First-principles data

Task: estimate the TPSS result for trigonal Mn₂PCl [P3m1] (spins ferromagnetic).
Answer: magnetic moment 1.7 μB per atom

Task: estimate the MACE-MPA-0 (machine-learned potential) result for cubic Fe₃Rh [Fm3̄m].
Answer: softest optical mode frequency at q = 0 (negative if unstable) 187.5 cm⁻¹

Q: What does HSE06@PBE give for monoclinic ordered Sn₀.₅Ge₀.₅S₀.₅Se₀.₅ [Pm] (-1% biaxial strain in the (001) plane)?
A: The computed energy gap is 1.0 eV.

Task: estimate the PET-OMat-S (machine-learned potential) result for K2PbSnCl6 [P4/mmm].
Answer: atomic volume 36 A^3/atom

Task: estimate the DFT-r2SCAN result for monoclinic ordered CoNiSi₀.₅Ge₁.₅ [Pm] (-3% uniaxial strain along [010]).
Answer: average DOS within approximately ±0.2 eV of the Fermi level 0.357 states/eV per atom

Task: estimate the DFT (LDA) result for rhombohedral BiSb [R3m].
Answer: unit-cell edge length a 4.395 Å, lattice constant c 11.23 Å, density 8.766 g/cm^3, average nearest-neighbor distance 2.977 Å, d_min(Bi–first shell) 2.977 Å and distance from Bi to its farthest first-shell neighbor 3.351 Å
When BiSb (R-3m) is measured, the density is 8.392 g/cm³ (284.15 K, specific gravity of Bi-Sb alloy).

Q: What does PW91 give for rhombohedral Hg₂AsI [R3m]?
A: The average DOS within approximately ±0.2 eV of the Fermi level is 0.041 states/eV per atom.

Task: estimate the MACE-MPA-0+D3(BJ) (machine-learned potential) result for β-InSe [P63/mmc] (+1.6% biaxial strain in the (0001) plane) (remark: without LO-TO splitting).
Answer: highest Γ-point phonon frequency 214 cm⁻¹
Experimentally, unstrained InSe (P63/mmc) has a highest zone-centre phonon of 227 cm⁻¹ (micro-Raman at room temperature).

Task: estimate the PET-OMat-S (machine-learned potential) result for rhombohedral BiMnO₃ [R3m] (-1% biaxial strain in the (11-20) plane).
Answer: strain energy 1.405 meV per atom and average in-plane stress (tensile positive) -1.688 GPa

Q: What does revTPSS give for monoclinic ordered PbS₀.₅Se₀.₂₅Te₀.₂₅ [P2/m] (-1.5% biaxial strain in the (001) plane)?
A: The atomic volume is 28 A^3/atom.

Q: What does DFT-PBE give for RuCu3Al8 [C2]?
A: The atomic volume is 15 A^3/atom.

Q: What does DFT-PBEsol give for orthorhombic ordered In₀.₅Al₀.₅N [Pmc2₁]?
A: The density is 5.543 g/cm^3, the average nearest-neighbor distance is 1.957 Å, the unit-cell edge length a is 3.293 Å, the b-axis length is 5.754 Å, the lattice constant c is 5.371 Å and the mean N-site bond distance (CN = 4) is 2.028 Å.

Q: What does LDA (VWN) give for stumpflite (PtSb) (+1% biaxial strain in the (11-20) plane)?
A: The average DOS within approximately ±0.2 eV of the Fermi level is 0.497 states/eV per atom.

Task: estimate the DFT-PBEsol result for trigonal CoAg₂Al [P3m1] (no spin).
Answer: average DOS within approximately ±0.4 eV of the Fermi level 0.764 states/eV per atom

Task: estimate the MACE-MPA-0 (machine-learned potential) result for tetragonal Ba₂NbPbO₆ [P4/mmm].
Answer: atomic volume 16 A^3/atom

Task: estimate the DFT (LDA) result for orthorhombic SrHfO₃ [Imma] (remark: doubtful: it includes the strain energy of another functional's geometry).
Answer: energy per atom referenced to the I4/mcm structure -4.61 meV per atom

Task: estimate the vdW-DF-cx result for monoclinic InBN₂ [C2/m] (remark: doubtful: it includes the strain energy of another functional's geometry).
Answer: formation energy from the elements -0.2 eV/atom

Q: What does MACE-MPA-0 (machine-learned potential) give for hexagonal NiAg [P6₃/mmc]?
A: The atomic volume is 15 A^3/atom.

Task: estimate the DFT-PBEsol result for trigonal CoPt₂Al [P3m1] (at 10 GPa).
Answer: magnetic moment 0.3 μB per atom

Q: What does DFT (LDA) give for Mg2SiO4 [Fd-3m] (-0.8% uniaxial strain along [110])?
A: The hole conductivity effective mass (directional harmonic mean) is 2.173 m_e, the strain energy is 0.568 meV per atom and the stress along the uniaxial loading direction (positive for tension) is -2.513 GPa.

Q: What does DFT-PBEsol give for ferroelectric LiNbO₃ (started as Cc)?
A: The density is 4.673 g/cm^3, the average nearest-neighbor distance is 1.917 Å, the unit-cell edge length a is 5.133 Å, the lattice constant c is 13.81 Å and the smallest separation between any niobium atom and another atom is 1.884 Å.
Measurements on it find a density of 4.64 g/cm³ (298 K) and a = 5.147, c = 13.862 Å (hexagonal).

Task: estimate the CHGNet 0.3.0 (machine-learned potential) result for diamond-cubic Ge [Fd3̄m].
Answer: Vickers hardness predicted by an empirical model 0.651 GPa, polycrystalline longitudinal sound velocity 3.429 km/s, polycrystalline shear wave velocity 0.924 km/s and Debye temperature from elastic constants 109.0 K
In the lab, it shows a Knoop hardness of 7.65 GPa, a longitudinal speed of sound of 5400 m/s, a transverse speed of sound of 3.1 km/s (293 K) and a Debye temperature of 374 K.

Q: What does HSE06@PBE give for monoclinic ordered Si₁.₅Ge₁.₅N₄ [C2]?
A: The computed minimum vertical band gap is 4.598 eV.

Task: estimate the DFT-PBE result for orthorhombic Pt₂Pd₄GeSi₂ [Amm2].
Answer: average DOS within approximately ±0.2 eV of the Fermi level 0.216 states/eV per atom